First-principles data

- LuBi(BO3)2 [Pmn21]: r2SCAN cell volume per atom 11 Å3/atom
- YFeCoGe2 [I-4m2]: r2SCAN cell volume per atom 16 Å3/atom
- LiSmS2 [P63mc]: vdW-DF-cx cell volume per atom 21 Å3/atom
- Pd3Pb2Te2 [R-3m]: r2SCAN cell volume per atom 24 Å3/atom; vs measured: Pd3Pb2Te2 (Pmmn): volume 23.04 Å³/atom (diffraction)
- LiNiMnO4 [P2/m]: r²SCAN+U cell volume per atom 10 Å3/atom
- LaCmBr6 [R3]: r²SCAN+rVV10 cell volume per atom 38 Å3/atom
- KTlTe2 [I-4]: r²SCAN+rVV10 cell volume per atom 34 Å3/atom
- MnPdF4 [P21/c]: r²SCAN+U cell volume per atom 12 Å3/atom
- CsCuCrF6 [P41]: r2SCAN cell volume per atom 15 Å3/atom
- MnPO4 [P21/c]: r²SCAN+U+rVV10 cell volume per atom 11 Å3/atom
- ZnIn2S4 [C2/m]: PBE cell volume per atom 21 Å3/atom; vs measured: ZnIn2S4 (R3m): volume 22.65 Å³/atom (diffraction)
- NiS3 [P21/m]: PBE cell volume per atom 25 Å3/atom
- H3B7O9 [R3]: PBE cell volume per atom 27 Å3/atom
- RbNa5As2 [R-3m]: r²SCAN+rVV10 cell volume per atom 28 Å3/atom
- Pb2MnF6 [Imm2]: r²SCAN+U cell volume per atom 15 Å3/atom
- U2Rh3Si [R-3m]: PBE cell volume per atom 17 Å3/atom